Simulation summary

Crystal, Symmetry, Case, experiment, Theory, Remark, Result
C10H12As2O4, P-1, -, -, rVV10, -, bulk elastic modulus 13 GPa
CdPb3Se2Te2, R-3m, "(11-20) biaxial strain, ε = +1.5%", -, GFN1-xTB (tight binding), -, "E_strained − E_unstrained 3.579 meV per atom; average in-plane normal stress (+ tensile, − compressive) 1.340 GPa"
ZnCoMn2C, P4/mmm, -, -, PET-OMat-S (machine-learned potential), -, minimum optical phonon frequency ω_min at the Γ point (imaginary modes negative) 157.1 cm-1
CuCo3W2, R-3m, lattice parameters set to Nb2Co3Cu values, -, DFT-r2SCAN, -, average nearest-neighbor distance 2.492 Å; mean distance between the tungsten site and the 16 closest atoms 2.819 Å
ordered Mg0.5Cd0.5Te, Amm2, uniaxial strain ε = +3% along [010], -, HSE06+BSE, -, optical transition energy (median) 4.394 eV
Ta2Mg4O9, P-3, -, "Ta2Mg4O9 (P-3c1): highest zone-centre phonon = 823 cm⁻¹ (powder, 84 K, Raman scattering)", MACE-MPA-0 (machine-learned potential), doubtful; without LO-TO splitting, highest phonon wavenumber at q = 0 (without LO–TO splitting) 893 cm-1
Sn3AlY12, P4/mmm, [110]–[001] shear strain: +3.38%, -, DFT-r2SCAN, -, D(E) averaged from about 0.4 eV below to about 0.4 eV above E_F 1.264 states/eV per atom; E_strained − E_unstrained 3.381 meV per atom; stress in shear 1.132 GPa
TaMoTiC3, P3m1, "under uniaxial strain of -3% in the [0001] direction, other dimensions fixed", -, DFT-HSE06, -, D(E) averaged from about 0.2 eV below to about 0.2 eV above E_F 0.253 states/eV per atom
Ge2H6O2S, Cmcm, -, -, PET-OMat-S+D3(BJ) (machine-learned potential), -, mean atomic volume 13.8 A^3/atom
TaMoN, P4/nmm, -, -, DFT (LDA), -, D(E) averaged from about 0.2 eV below to about 0.2 eV above E_F 0.269 states/eV per atom
La2HfRh4Pb3, P-4m2, -, -, DFT-r2SCAN, -, D(E) averaged from about 0.2 eV below to about 0.2 eV above E_F 0.625 states/eV per atom
Ag5Ge, Amm2, -, -, rMS-RPBEl, -, D(E) averaged from about 0.2 eV below to about 0.2 eV above E_F 0.307 states/eV per atom